Simulation summary

* Ba$_{2}$ScO$_{3}$ (Immm, No. 71): rev-vdW-DF2 mean atomic volume 19 Å³/atom
* In$_{5}$Ga$_{2}$P$_{5}$As$_{2}$ (R3m, No. 160), at 3 GPa: hybrid DFT (HSE06) mean atomic volume 24 Å³/atom
* GaAlSb2 (P3m1), -1% uniaxial strain along [0001]: WC mean atomic volume 29 Å³/atom
* orthorhombic SiS$_{2}$: DFT-LDA (remark: doubtful: it relaxed to a cell whose proportions differ from the given one's by over 8%) mean atomic volume 23 Å³/atom [expt.: volume = 24.65 Å³/atom (diffraction)]
* Y2TeSeF2 (C2/m): PET-MAD-S 1.6 (machine-learned potential) mean atomic volume 23 Å³/atom
* NbRuIrCo (Pmmm, No. 47), at 4.5 GPa: optB88-vdW mean atomic volume 14 Å³/atom
* Cs2Sr2PBi (P4mm): SevenNet-l3i5 (machine-learned potential) mean atomic volume 46 Å³/atom
* K$_{2}$YbCl$_{4}$ (I4/mmm, No. 139): DFT (PBEsol) mean atomic volume 31 Å³/atom